* NiCuAl [I4mm, No. 107]: PET-OMat-S (machine-learned potential) GH 39.74 GPa, VRH Young's modulus 109.5 GPa, second-order elastic constant C11 159.5 GPa, second-order elastic constant C12 154.5 GPa, second-order elastic constant C13 132.3 GPa, second-order elastic constant C33 182.6 GPa
* BaSr₂ZrTi₂O₉ [P-3m1, No. 164]: rigid-ion Morse (force field) GH 90.79 GPa, VRH Young's modulus 230.9 GPa, second-order elastic constant C11 297.5 GPa, second-order elastic constant C12 110.6 GPa, second-order elastic constant C13 99.36 GPa, second-order elastic constant C33 304.0 GPa
* TaP [I4₁md, No. 109]: PET-OMat-S (machine-learned potential) GH 116.7 GPa, VRH Young's modulus 294.6 GPa, ν (Hill average) 0.262, polycrystalline longitudinal sound velocity 5.722 km s⁻¹, polycrystalline transverse sound velocity 3.251 km s⁻¹, Debye temperature ΘD from the average sound velocity 427.6 K
* ordered Si₀.₂₅Ge₀.₇₅O₂ [C2, No. 5]: MACE-MPA-0 (machine-learned potential) GH 27.43 GPa, VRH Young's modulus 54.63 GPa, mixing energy relative to SiO₂ and GeO₂ in the P41212 structure 5.099 meV/atom
* AgCuAl [C2/m, No. 12]: PET-OMat-S (machine-learned potential) GH 37.72 GPa, VRH Young's modulus 100.8 GPa
* Mg₃ZnGe₄O₁₂ [C2, No. 5]: rigid-ion Morse (force field) GH 42.80 GPa, VRH Young's modulus 104.2 GPa, maximum zone-centre phonon frequency ω_max of the modelled cell 919.1 cm⁻¹, mixing energy relative to MgGeO₃ and ZnGeO₃ in the C2/c structure 8.608 meV/atom, ν (Hill average) 0.218, polycrystalline longitudinal sound velocity 5.131 km s⁻¹
* RuRh2Al3 [P-3m1]: MACE-MPA-0 (machine-learned potential) GH 128.8 GPa, VRH Young's modulus 320.7 GPa, maximum zone-centre phonon frequency ω_max of the modelled cell 313.9 cm⁻¹, mixing energy relative to RuAl and RhAl in the Pm-3m structure -30.56 meV/atom, ν (Hill average) 0.245, polycrystalline longitudinal sound velocity 6.926 km s⁻¹
* CsRbSnBr₆ [F-43m, No. 216]: GGA-PBEsol GH 6.39 GPa, VRH Young's modulus 16.27 GPa, second-order elastic constant C11 17.81 GPa, second-order elastic constant C12 8.96 GPa, second-order elastic constant C44 8.18 GPa, maximum zone-centre phonon frequency ω_max of the modelled cell 208.7 cm⁻¹
* rock-salt ScN: GGA-PBE (remark: doubtful) GH 152.1 GPa, VRH Young's modulus 361.3 GPa, second-order elastic constant C11 376.3 GPa, second-order elastic constant C12 101.3 GPa, second-order elastic constant C44 162.7 GPa, ν (Hill average) 0.188
* Ti₂ZrSnO₈ [I-4, No. 82]: rigid-ion Morse (force field) GH 60.32 GPa, VRH Young's modulus 162.2 GPa, maximum zone-centre phonon frequency ω_max of the modelled cell 857.0 cm⁻¹
* PbTa₂SiC₂Ge₂ [P2, No. 3]: PET-MAD-S 1.6 (machine-learned potential) GH 25.73 GPa, VRH Young's modulus 70.89 GPa, maximum zone-centre phonon frequency ω_max of the modelled cell 780.7 cm⁻¹, ν (Hill average) 0.378, polycrystalline longitudinal sound velocity 3.953 km s⁻¹, polycrystalline transverse sound velocity 1.754 km s⁻¹
* Al₂InGaSb₄ [P-42m, No. 111]: PET-OMAD-S (machine-learned potential) GH 26.24 GPa, VRH Young's modulus 66.74 GPa, maximum zone-centre phonon frequency ω_max of the modelled cell 313.0 cm⁻¹, mixing energy relative to Al₃InSb₄ and InGa₃Sb₄ in the P-43m structure 1.923 meV/atom, ν (Hill average) 0.272, theoretical Vickers hardness (Hv, empirical model) 3.962 GPa
* ordered In₀.₇₅Ga₀.₂₅P [P-43m, No. 215]: GGA-PBEsol GH 36.11 GPa, VRH Young's modulus 92.63 GPa, mixing energy relative to InP and GaP in the F-43m structure 15.68 meV/atom, ν (Hill average) 0.283, theoretical Vickers hardness (Hv, empirical model) 5.452 GPa, polycrystalline longitudinal sound velocity 5.054 km s⁻¹
* Sn3SiGe4 [P-43m]: DFT-LDA GH 41.37 GPa, VRH Young's modulus 101.3 GPa, mixing energy relative to SiGe and SnGe in the F-43m structure 26.73 meV/atom, ν (Hill average) 0.225, theoretical Vickers hardness (Hv, empirical model) 6.247 GPa, polycrystalline longitudinal sound velocity 4.598 km s⁻¹
* MgZn2Si3N6 [P31m]: r2SCAN+D3(BJ)-ATM GH 100.4 GPa, VRH Young's modulus 254.6 GPa, maximum zone-centre phonon frequency ω_max of the modelled cell 1045 cm⁻¹, mixing energy relative to ZnSiN₂ and MgSiN₂ in the P3m1 structure -7.134 meV/atom
* Cd6Se5S [P31m]: PET-OMAD-S (machine-learned potential) GH 14.52 GPa, VRH Young's modulus 39.90 GPa, mixing energy relative to CdSe and CdS in the P63mc structure 1.555 meV/atom, ν (Hill average) 0.374, polycrystalline longitudinal sound velocity 3.608 km s⁻¹, polycrystalline transverse sound velocity 1.620 km s⁻¹
* Ta₂O₅ [Pbam, No. 55]: MACE-MPA-0 (machine-learned potential) (remark: doubtful: it relaxed to a cell whose proportions differ from the given one's by over 8%) GH 28.42 GPa, VRH Young's modulus 69.38 GPa; vs measured: Ta2O5 (phase not stated): shear modulus = 58 GPa (effective C44 of textured sputtered film, surface acoustic waves), Young's modulus = 140 GPa (deposited film)
* Ti3CN2 [C2/m]: PET-MAD-S 1.6 (machine-learned potential) GH 167.9 GPa, VRH Young's modulus 413.3 GPa, ν (Hill average) 0.230, polycrystalline longitudinal sound velocity 9.605 km s⁻¹, polycrystalline transverse sound velocity 5.686 km s⁻¹, Debye temperature ΘD from the average sound velocity 876.7 K
* Zn₂CdGa₂GeO₈ [Cm, No. 8]: SevenNet-0 (machine-learned potential) GH 36.02 GPa, VRH Young's modulus 99.94 GPa, maximum zone-centre phonon frequency ω_max of the modelled cell 666.2 cm⁻¹, mixing energy relative to Cd₃Ga₂GeO₈ and Zn₃Ga₂GeO₈ in the Cm structure 18.75 meV/atom, ν (Hill average) 0.387, polycrystalline longitudinal sound velocity 5.750 km s⁻¹
* CaCdZn₂O₄ [Amm2, No. 38]: MACE-MPA-0 (machine-learned potential) GH 20.40 GPa, VRH Young's modulus 57.02 GPa, maximum zone-centre phonon frequency ω_max of the modelled cell 531.7 cm⁻¹, mixing energy relative to CdZnO₂ and CaZnO₂ in the Cmmm structure -0.174 meV/atom, ν (Hill average) 0.397, polycrystalline longitudinal sound velocity 5.066 km s⁻¹
* Ca2TeSe [P4/mmm]: LAK GH 32.43 GPa, VRH Young's modulus 78.97 GPa, ν (Hill average) 0.218, polycrystalline longitudinal sound velocity 4.774 km s⁻¹, polycrystalline transverse sound velocity 2.868 km s⁻¹, Debye temperature ΘD from the average sound velocity 303.3 K
* SrTeO3 [P21/m]: SevenNet-0+D3(BJ) (machine-learned potential) GH 20.47 GPa, VRH Young's modulus 53.19 GPa, maximum zone-centre phonon frequency ω_max of the modelled cell 713.9 cm⁻¹, ν (Hill average) 0.299, polycrystalline longitudinal sound velocity 3.656 km s⁻¹, polycrystalline transverse sound velocity 1.956 km s⁻¹
* NbTi₃C₄ [Pmmm, No. 47]: PET-OMAD-S (machine-learned potential) GH 161.3 GPa, VRH Young's modulus 397.9 GPa, ν (Hill average) 0.234; vs measured: Ti0.75Nb0.25C (alloy, Fm-3m): Young's modulus = 497 GPa (nanoindentation)
* TaMo₃ [Fm-3m, No. 225]: EAM (force field) GH 108.5 GPa, VRH Young's modulus 285.3 GPa, mixing energy relative to Mo and Ta in the Im-3m structure -88.02 meV/atom, ν (Hill average) 0.315, polycrystalline longitudinal sound velocity 5.763 km s⁻¹, polycrystalline transverse sound velocity 2.995 km s⁻¹
* PdPtS2 [I4122]: GGA-PBEsol GH 26.41 GPa, VRH Young's modulus 74.22 GPa, maximum zone-centre phonon frequency ω_max of the modelled cell 448.1 cm⁻¹, mixing energy relative to PtS and PdS in the P42/mmc structure -0.811 meV/atom, ν (Hill average) 0.405
* ordered InP₀.₇₅As₀.₂₅ [I2₁2₁2₁, No. 24]: PET-MAD-S 1.6+D3(BJ) (machine-learned potential) GH 28.21 GPa, VRH Young's modulus 73.83 GPa
* cubic Na₃SbSe₄: GGA-PBE GH 4.71 GPa, VRH Young's modulus 13.05 GPa, second-order elastic constant C11 30.52 GPa, second-order elastic constant C12 13.05 GPa, maximum zone-centre phonon frequency ω_max of the modelled cell 240.4 cm⁻¹, ν (Hill average) 0.385
* Ni₂AuIn₂ [P3m1, No. 156]: MACE-MPA-0 (machine-learned potential) GH 38.07 GPa, VRH Young's modulus 101.6 GPa, second-order elastic constant C11 148.0 GPa, second-order elastic constant C12 90.94 GPa, second-order elastic constant C13 58.87 GPa, second-order elastic constant C33 205.2 GPa
* ordered NiGe₀.₅Si₀.₅ [Pmn2₁, No. 31]: SevenNet-0 (machine-learned potential) GH 31.21 GPa, VRH Young's modulus 87.51 GPa
* Hf4ZrNbC2N4 [Amm2]: PET-OMAD-S (machine-learned potential) GH 157.3 GPa, VRH Young's modulus 390.9 GPa, maximum zone-centre phonon frequency ω_max of the modelled cell 621.2 cm⁻¹, mixing energy relative to Hf₂ZrCN₂ and Hf₂NbCN₂ in the I4mm structure -1.075 meV/atom
* In₅Al₃AsPSb₆ [Pm, No. 6]: PET-OMat-S (machine-learned potential) GH 23.00 GPa, VRH Young's modulus 58.74 GPa, maximum zone-centre phonon frequency ω_max of the modelled cell 351.9 cm⁻¹, mixing energy relative to In₅Al₃As₂Sb₆ and In₅Al₃P₂Sb₆ in the Pm structure 1.302 meV/atom, ν (Hill average) 0.277, theoretical Vickers hardness (Hv, empirical model) 3.472 GPa
* MnFeGe₂ [P2₁, No. 4]: SevenNet-l3i5 (machine-learned potential) GH 50.72 GPa, VRH Young's modulus 137.1 GPa